{"compound": "BaFeS2O8", "space_group": "P-3m1", "system": "+1.5% uniaxial strain along [0001], other dimensions held", "method": "r²SCAN+rVV10", "largest spin moment on one atom [μB]": 3.614}
{"compound": "mercury lead telluride Hg4PbTe5", "space_group": "R-3m", "system": "same cell size and shape as Cd4PbTe5", "method": "HSE06", "density of states within about 0.2 eV of the Fermi level [states/eV per atom]": 0.357}
{"compound": "Pt2LaSbAs", "space_group": "P4/nmm", "method": "r2SCAN", "volume [Å³ per atom]": 21.4}
{"compound": "Ir2RbCs3Cl2Br10", "space_group": "Pmm2", "system": "8 GPa", "method": "HSE12", "remark": "doubtful: the run may have ended in a false, metastable or unconverged electronic or spin state", "largest spin moment on one atom [μB]": 0.005}
{"compound": "Au8Ag3", "space_group": "C2/m", "system": "+1.5% biaxial strain in the (001) plane", "method": "r2SCAN", "lattice constant a [Å]": 9.379, "lattice constant b [Å]": 4.160, "lattice constant c [Å]": 10.22, "density [g/cm³]": 16.31, "mean distance to the nearest neighbour [Å]": 2.880, "shortest distance from Ag to its first shell of neighbours [Å]": 2.880}
{"compound": "C8H8N4O2", "space_group": "P21/c", "system": "at 1 GPa", "method": "SG4", "calculated band gap [eV]": 4.34}
{"compound": "ordered In2.5Ga0.5Se4", "space_group": "I-4", "method": "r2SCAN", "density [g/cm³]": 5.625, "mean distance to the nearest neighbour [Å]": 2.601, "lattice constant a [Å]": 9.510, "lattice constant c [Å]": 8.328, "mean distance from the Se site to its first shell of neighbours [Å]": 2.726}
{"compound": "WVS3Se", "space_group": "P3m1", "system": "6 GPa", "method": "LDA", "density of states within about 0.4 eV of the Fermi level [states/eV per atom]": 0.428, "spin polarisation near the Fermi level [%]": -0.96, "largest spin moment on one atom [μB]": 0.140}
{"compound": "lead tin cadmium telluride Pb2SnCd2Te5", "space_group": "R3m", "method": "r2SCAN", "calculated band gap [eV]": 0.00}
{"compound": "C2H6O6", "space_group": "P21/c", "experimental value": "volume 8.83 Å³/atom (100 K, diffraction)", "method": "HSE06+D3", "volume [Å³ per atom]": 8.2}
{"compound": "Sr-In-Sn compound Sr2In6Sn", "space_group": "P-3m1", "method": "MS-PBEl", "volume [Å³ per atom]": 29.0}
{"compound": "potassium lutetium sulfide KLuS2", "space_group": "P63/mmc", "method": "TASK", "calculated smallest direct gap [eV]": 4.486}
{"compound": "Au-Pb compound Au2Pb3", "space_group": "P63/mmc", "system": "(0001)-plane biaxial strain: +1%", "method": "PET-MAD-S 1.6 (machine-learned potential)", "energy relative to the unstrained cell [meV/atom]": 1.079, "mean in-plane stress, positive in tension [GPa]": 0.627}
{"compound": "magnesium iron hydride Mg2FeH6", "space_group": "Fm-3m", "experimental value": "formation enthalpy -232.2 kJ/mol", "method": "optPBE-vdW", "remark": "doubtful: it includes the strain energy of another functional's geometry", "energy of formation [eV per atom]": -0.30}
{"compound": "Ir-Cu-Al compound Ir2Cu3Al3", "space_group": "P3m1", "system": "(0001)-plane biaxial strain: +1%", "method": "PET-OMAD-S (machine-learned potential)", "volume [Å³ per atom]": 14.3}
{"compound": "WCa2SeO8", "space_group": "P2/c", "method": "PBEsol", "mean electron mass [electron masses]": 1.07}
{"compound": "Ti6IrCo", "space_group": "I4/mmm", "method": "BEEF-vdW", "remark": "doubtful: it includes the strain energy of another functional's geometry", "energy of formation [eV per atom]": -0.34}
{"compound": "MnLiAsO", "space_group": "Pmma", "method": "BEEF-vdW", "volume [Å³ per atom]": 14.5}
{"compound": "In-Ga compound In8Ga3", "space_group": "C2/m", "method": "PBEsol", "calculated band gap [eV]": 0.00}
{"compound": "titanium sulfide TiS", "space_group": "P63/mmc", "method": "r²SCAN+SOC", "density of states within about 0.2 eV of the Fermi level [states/eV per atom]": 0.629}
{"compound": "ZrPt2TeSe5", "space_group": "Cm", "method": "WC", "volume [Å³ per atom]": 23.7}
{"compound": "Mn3MgSeTe3", "space_group": "Amm2", "system": "same cell size and shape as MgZn3SeTe3", "method": "PBEsol", "density of states within about 0.2 eV of the Fermi level [states/eV per atom]": 0.474, "spin polarisation near the Fermi level [%]": -62.41, "largest spin moment on one atom [μB]": 4.164}
{"compound": "ordered WSe1.25S0.75", "space_group": "Cm", "method": "r²SCAN+D3(BJ)", "calculated band gap [eV]": 1.09}
{"compound": "Sn5Hg2Se3Te4", "space_group": "Imm2", "method": "PBEsol", "energy of formation [eV per atom]": -0.26}